Calculated properties

We ran DFT (r2SCAN) on Sb$_{\mathrm{Pd}}$ in PdTiGe (space group #189) (on 1 of 9 sublattice sites) and found that its cell length a is 6.632 Å, its c is 3.789 Å, its average nearest-neighbor distance at the 4-coordinate dopant site is 2.771 Å and its change in cell volume per atom is 2.447 %.
When Pd$_{\mathrm{Ge}}$ in Hf$_2$Ge (space group #140) (Pd doping level: 12.5%) is calculated with DFT (r2SCAN), the cell length a is 6.604 Å, the c is 5.310 Å, the average nearest-neighbor distance at the 10-coordinate dopant site is 2.798 Å and the change in cell volume per atom is 0.531 %.
We ran DFT (PBEsol) on yttrium niobate (space group #13) and found that its cell length a is 5.087 Å, its b-axis length is 5.389 Å, its c is 5.278 Å, its density is 5.674 g/cm3, its mean nearest-neighbor separation is 1.965 Å and its β (conventional cell) is 96.07 deg. Measurements on YNbO4 (C2/c) find a density of 5.52 g/cm³.
When Ge$_{\mathrm{Ga}}$ (14-fold site) in Ga$_3$NbTi$_4$ (space group #139) (on 1 of 12 sublattice sites) is calculated with DFT (r2SCAN), the cell length a is 4.428 Å, the c is 13.02 Å, the average nearest-neighbor distance at the 14-coordinate dopant site is 2.931 Å and the change in cell volume per atom is 0.030 %.
When orthorhombic perovskite yttrium scandate is calculated with hybrid DFT (HSE06), the cell length a is 5.693 Å, the b-axis length is 7.917 Å, the c is 5.412 Å, the density is 4.952 g/cm3, the mean nearest-neighbor separation is 2.113 Å and the separation of the closest pair of atoms is 2.073 Å. Experiment gives it a density of 4.931 g/cm³ (perovskite, from unit-cell volume).
We ran DFT (r2SCAN) on ZnCd$_3$MgTe$_5$ (space group #8) and found that its cell length a is 7.894 Å, its b-axis length is 4.558 Å and its c is 18.85 Å.
When Ru$_{\mathrm{Al}}$ in rhombohedral lanthanum aluminate (on 1 of 8 sublattice sites) is calculated with DFT (r2SCAN), the cell length a is 5.420 Å, the c is 13.13 Å, the average nearest-neighbor distance at the 6-coordinate dopant site is 2.019 Å and the change in cell volume per atom is 2.099 %.
When Ir substituting for Ge in pyrite-type GeN2 (space group Pa-3) (1 in 8) is calculated with DFT (r2SCAN), the cell length a is 4.704 Å, the average nearest-neighbor distance at the 6-coordinate dopant site is 2.045 Å and the change in cell volume per atom is 1.669 %.
We ran hybrid DFT (HSE06) on Cs$_{\mathrm{Rb}}$ in Be$_2$RbF$_5$ (space group #5) (Cs doping level: 25%) and found that its cell length a is 8.235 Å, its b-axis length is 4.645 Å, its c is 6.443 Å, its average nearest-neighbor distance at the 6-coordinate dopant site is 3.088 Å and its change in cell volume per atom is 2.806 %.
When S$_{\mathrm{O}}$ (site 3 of 3) in BiLa$_3$O$_3$ (space group #12) (S doping level: 16.7%) is calculated with hybrid DFT (HSE06), the cell length a is 14.09 Å, the b-axis length is 4.186 Å, the c is 13.57 Å, the average nearest-neighbor distance at the 4-coordinate dopant site is 2.945 Å and the change in cell volume per atom is 8.639 %.
When Hf3Zr2S9Se (space group P3m1) is calculated with r²SCAN+D3(BJ), the cell length a is 3.658 Å and the c is 29.47 Å.
When SnAgScS$_3$ (space group #63) is calculated with DFT (PBEsol), the cell length a is 3.730 Å, the b-axis length is 13.69 Å, the c is 10.09 Å, the density is 4.739 g/cm3, the mean nearest-neighbor separation is 2.484 Å and the separation of the closest pair of atoms is 2.374 Å.
We ran DFT (r2SCAN) on SnGeSi$_4$ (space group #164) and found that its cell length a is 3.995 Å and its c is 19.73 Å.
When Sc$_{\mathrm{Zr}}$ in ZrGe$_2$N$_4$ (space group #9) (on 1 of 4 sublattice sites) is calculated with hybrid DFT (HSE06), the cell length a is 6.447 Å, the b-axis length is 9.939 Å, the c is 5.870 Å, the average nearest-neighbor distance at the 6-coordinate dopant site is 2.236 Å and the change in cell volume per atom is 0.152 %.
We ran DFT (PBEsol) on EuFe4P12 (space group Im-3) and found that its cell length a is 7.717 Å. When it is measured, a = 7.806 Å (filled skutterudite).
When LT-PtTiGe is calculated with DFT (r2SCAN), the cell length a is 5.947 Å. Measurements on it find a = 5.935 Å (powder, diffraction).
We ran DFT (r2SCAN) on Cd$_{\mathrm{Ca}}$ in antiperovskite TlCa$_3$N (on 1 of 24 sublattice sites) and found that its cell length a is 4.899 Å, its average nearest-neighbor distance at the 2-coordinate dopant site is 2.469 Å and its change in cell volume per atom is -1.065 %.
When Ag substituting for Ru in Ru2Al3 (space group I4/mmm) (1 in 10) is calculated with DFT (r2SCAN), the cell length a is 3.082 Å, the c is 14.44 Å, the average nearest-neighbor distance at the 14-coordinate dopant site is 2.836 Å and the change in cell volume per atom is 1.458 %.
When Ga$_{\mathrm{In}}$ in indium sulfide (space group #167) (on 1 of 12 sublattice sites) is calculated with DFT (r2SCAN), the cell length a is 6.563 Å, the c is 17.66 Å, the average nearest-neighbor distance at the 6-coordinate dopant site is 2.513 Å and the change in cell volume per atom is -1.584 %.
When Rh$_2$Mg$_2$Sr (space group #139) is calculated with DFT (r2SCAN), the cell length a is 4.346 Å and the c is 11.11 Å.
We ran DFT (r2SCAN) on B substituting for Ga in wurtzite GaAs (space group P63mc) (1 in 18) and found that its cell length a is 3.960 Å, its c is 6.527 Å, its average nearest-neighbor distance at the 4-coordinate dopant site is 2.167 Å and its change in cell volume per atom is -2.555 %.
When AgRh$_2$Si (space group #123) is calculated with DFT (r2SCAN), the cell length a is 2.867 Å, the c is 6.839 Å, the density is 10.10 g/cm3, the mean nearest-neighbor separation is 2.557 Å and the separation of the closest pair of atoms is 2.453 Å.
We ran DFT (r2SCAN) on Al substituting for Cd in Ca2CdAsSb (space group Cmc21) (1 in 6) and found that its cell length a is 4.476 Å, its b-axis length is 16.40 Å, its c is 7.568 Å, its average nearest-neighbor distance at the 4-coordinate dopant site is 2.649 Å and its change in cell volume per atom is -0.717 %.
We ran r²SCAN+rVV10 on In$_{\mathrm{Sn}}$ (site 1 of 2) in Sn$_3$ZrSe$_8$ (space group #2) (on 1 of 6 sublattice sites) and found that its cell length a is 3.809 Å, its b-axis length is 6.663 Å, its c is 12.80 Å, its average nearest-neighbor distance at the 6-coordinate dopant site is 2.744 Å and its change in cell volume per atom is -1.012 %.